DFT results

## ordered AlP0.5As0.5 (R3m), [0001] axis strained uniaxially by +1%
HSE06@PBE results
calculated lowest direct band-gap energy E_dir: 2.990 eV

## YIr5 (P6/mmm)
DFT (r2SCAN) results
crystal density: 16.91 g/cm³
mean nearest-neighbor separation: 2.697 Å
unit-cell edge length a: 5.250 Å
c: 4.319 Å
average nearest-neighbor distance at the 18-coordinate Y site: 3.276 Å

## GaBNP (P3m1)
rSCAN results
ΔEf: -0.50 eV per atom

## ordered Cd0.75Zn0.25S0.25Se0.75 (Pm)
DFT-PBE results
atomic volume: 27.2 Å3/atom

## GaLuO3 (R-3)
r2SCAN+D4 results
remark: without LO-TO splitting
highest phonon wavenumber at q = 0 (without LO–TO splitting): 671 1/cm

## 3R-MoSSe (R3m), -3% biaxial strain in the (0001) plane
GW (G0W0 from PBE) results
calculated lowest direct band-gap energy E_dir: 2.175 eV

## Na3As-type trisodium antimonide
revPBE results
atomic volume: 31.2 Å3/atom
expt.: volume = 29.48 Å³/atom (diffraction)

## ordered Cd0.25Zn0.75 (Pmm2)
MACE-MPA-0 (machine-learned potential) results
atomic volume: 17.0 Å3/atom

## PtPdNi2 (I4/mmm)
DFT-PBE results
electronic density of states near the Fermi level (within about 0.2 eV): 1.506 states/eV per atom
mean carrier speed at the Fermi energy: 2.598 10⁵ m/s
spin polarisation in the vicinity of the Fermi level: -65.87 %
largest on-site spin moment: 0.762 Bohr magnetons
orientationally averaged unscreened plasma frequency: 5.991 eV
Drude plasma frequency for light polarized in the basal plane: 6.134 eV

## ordered Si0.75Ge0.25O2 (Cmmm)
DFT-PBE results
calculated lowest direct band-gap energy E_dir: 3.926 eV

## 3C-SiC (F-43m)
PET-MAD-S 1.6 (machine-learned potential) results
total energy with respect to the P63mc structure (form 1): -3.00 meV/atom

## Pb2ZrSnO6 (Pmm2)
DFT-PBEsol results
CBM effective mass: 0.46 m_0

## Cd2ZnCl6 (P-3m1), uniaxial ε_[11-20] = +4.5%, ε⊥ = 0
PBE0@PBE results
calculated bandgap energy: 5.63 eV

## Cd2ZnS3 (I-4m2), +2% uniaxial strain along [100]
HSE06@PBE results
calculated bandgap energy: 2.22 eV

## aluminum orthotantalate (I-4m2), (001) biaxial strain, ε = -1%
PET-MAD-S 1.6 (machine-learned potential) results
strain-induced change in total energy: 2.819 meV/atom
average in-plane stress (tensile positive): -3.970 GPa

## LaYAl2O6 (I-42m)
DFT-PBE results
remark: without LO-TO splitting
highest phonon wavenumber at q = 0 (without LO–TO splitting): 737 1/cm